DFT results

DFT (r2SCAN) predicts that FeCaCl5 (C2/c, no. 15) (remark: not the ground state) has a V/N of 25.8 Å3/atom.

MACE-MPA-0 (machine-learned potential) predicts that InIrSr2O6 (C2/m, no. 12) (+0.75% biaxial strain in the (001) plane) has a V/N of 13.7 Å3/atom.

DFT-PBEsol predicts that Pt2Co6SiGe3 (P3m1, no. 156) has a V/N of 12.1 Å3/atom.

PET-OMAD-S+D3(BJ) (machine-learned potential) predicts that Ba2ZnF6 (I4/mmm) (-2% biaxial strain in the (110) plane) has a V/N of 14.3 Å3/atom.

hybrid DFT (HSE06) predicts that Ca2TiO4 (I4/mmm) has a V/N of 12.4 Å3/atom.

r2SCAN+rVV10 predicts that AlZnNiSc (F-43m, no. 216) has a V/N of 14.5 Å3/atom.

DFT (LDA) predicts that SbBi3 (Im-3m) has a V/N of 31.5 Å3/atom.

DFT-PBEsol predicts that GaIn3As3P (P4/mmm, no. 123) (-1.2% biaxial strain in the (001) plane) has a V/N of 20.7 Å3/atom.

PET-OMat-S (machine-learned potential) predicts that GdAu2Pb (Fm-3m) has a V/N of 23.3 Å3/atom.

DFT (r2SCAN) gives CaInSeS (R3m) a V/N of 24.7 Å3/atom.

DFT-PBEsol predicts that TaK3SeTe3 (Cmc2_1, no. 36) (Cm order with 39% unlike pairs) has a V/N of 36.0 Å3/atom.

MACE-MPA-0 (machine-learned potential) predicts that zirconium monosulfide (P4/nmm, no. 129) (-1% uniaxial strain along [100]) has a V/N of 18.1 Å3/atom. As measured, unstrained ZrS (P4/nmm) has a volume of 19.88 Å³/atom (diffraction).

EAM (force field) predicts that Ag3Ni (I4/mmm, no. 139) has a V/N of 15.9 Å3/atom.

PET-OMat-S (machine-learned potential) predicts that Ni2BC (P2_1/m, no. 11) has a V/N of 8.2 Å3/atom.

DFT (r2SCAN) gives Cu2BaSe4 (I4_1/a, no. 88) a V/N of 26.6 Å3/atom.

DFT (r2SCAN) predicts that MgSnSSe (P2/m) (at 9 GPa) has a V/N of 20.3 Å3/atom.

DFT (r2SCAN) predicts that CsCl-type AlIr (+2% uniaxial strain along [110]) has a V/N of 13.5 Å3/atom.

DFT (r2SCAN) predicts that Fe3Pd4Si (I4/mmm) (remark: not the ground state) has a V/N of 13.7 Å3/atom.

DFT-PBEsol predicts that Nb2Ta2SiP7 (P1, no. 1) has a V/N of 15.7 Å3/atom.

DFT (LDA) gives hafnium silicate (Cmmm, no. 65) a V/N of 10.0 Å3/atom. Measurements on HfSiO4 (I41/amd) find a volume of 10.73 Å³/atom (diffraction).

DFT (r2SCAN) gives ScLa2Te (R-3m, no. 166) a V/N of 34.3 Å3/atom.

r2SCAN+D3(BJ) gives HfAg2MgSe4 (I-4, no. 82) a V/N of 26.8 Å3/atom.

PET-OMat-S (machine-learned potential) predicts that Al5PdTb (P4/mmm, no. 123) has a V/N of 18.5 Å3/atom.

r2SCAN+D3(BJ) predicts that C10H6Tl2F4N4 (C2/m) (at 4 GPa) has a V/N of 10.3 Å3/atom.